Computed values

Crystal, Symmetry, Case, observed, Method, Cell volume per atom [Å3/atom]
PtF₄ (platinum tetrafluoride), "Fdd2, no. 43", -, "volume = 12.71 Å³/atom (293 K, diffraction)", r²SCAN, 12.8
ordered Mg₀.₅Zn₀.₅Se, "Cm, no. 8", -, -, r2SCAN+rVV10, 24.2
LaTi₀.₅Cr₁.₅Al₂₀, "Fd3̄m, no. 227", randomly mixed alloy, -, r²SCAN, 16.6
LaIBr, "Cmcm, no. 63", -, -, r2SCAN+rVV10, 33.5